formula	space group	case	functional	remark	result	lab value
Ba2MgS2Br2	No. 139	-1% isotropic strain within the (100) plane	PBEsol	-	calculated energy band gap 2.49 eV	-
L21 ZrNi2Al	-	-	PBEsol	-	DOS within ~0.2 eV of E_F 0.800 states/eV per atom; mean Fermi velocity ⟨v_F⟩ 3.370 10⁵ m/s; direction-averaged Drude plasma frequency 4.483 eV; direction-averaged resistivity scaling figure of merit (ρ_0λ) 9.497 10⁻¹⁶ Ω m²	-
SnCGeSi5	No. 25	-	PBEsol	-	mean atomic volume 18.9 Å³/atom	-
CaAlLaAg	No. 99	using the CaMgLaAg cell parameters	BEEF-vdW	doubtful	DOS within ~0.2 eV of E_F 0.715 states/eV per atom; mean Fermi velocity ⟨v_F⟩ 2.538 10⁵ m/s	-
MgSc2Pt2	No. 71	-	HSE06	-	DOS within ~0.2 eV of E_F 0.588 states/eV per atom	-
Ga3AsBi2	P3m1	-	PET-OMat-S (machine-learned potential)	metallic, and in good metals electrons carry most of the heat; the lattice part leaves out scattering by electrons, so may be too high	isotropic average of the lattice thermal conductivity tensor at 300 K 4.807 W/(m K); phonon thermal conductivity κ_ph in the plane normal to c at 300 K 5.064 W/(m K); phonon thermal conductivity along the c-axis at 300 K 4.292 W/(m K); orientation-averaged phonon thermal conductivity at 300 K for isotopically pure material 4.826 W/(m K)	-
SrLuZn2Si2	No. 164	-	MACE-MPA-0 (machine-learned potential)	-	C44 42.08 GPa; polycrystalline Poisson's ratio ν (Hill average) 0.223; polycrystalline longitudinal sound velocity 4.583 km/s; transverse acoustic velocity v_T in polycrystalline form 2.736 km/s; Debye temperature from elastic constants 326.4 K	-
InBP2	No. 160	[1-100] axis strained by +2.4%, remaining dimensions unchanged	r2SCAN	-	⟨d_NN⟩ 2.134 Å; min. P–1NN distance 1.942 Å; d_max from P to its first coordination shell 2.283 Å	-
K2LiInCl6	No. 164	-	r2SCAN	-	direction-averaged hole mass m_h (harmonic mean) 1.633 mₑ; largest normal-mode wavenumber at the simulation cell's Brillouin-zone center 353.4 cm⁻¹	-
Zr2Fe2Al	No. 71	-	PBEsol+DMFT	-	largest paramagnetic-state d-shell local moment at long times 0.345 Bohr magnetons; max. instantaneous d moment 1.808 Bohr magnetons; quasiparticle mass renormalisation 1.297	-
In3GaSbAs3	No. 38	-	r2SCAN	without LO-TO splitting	maximum zone-center phonon frequency (no LO-TO splitting) 231 cm⁻¹	-
cubic GaN	-	-	r2SCAN	without LO-TO splitting	maximum zone-center phonon frequency (no LO-TO splitting) 551 cm⁻¹	highest zone-centre phonon = 552 cm⁻¹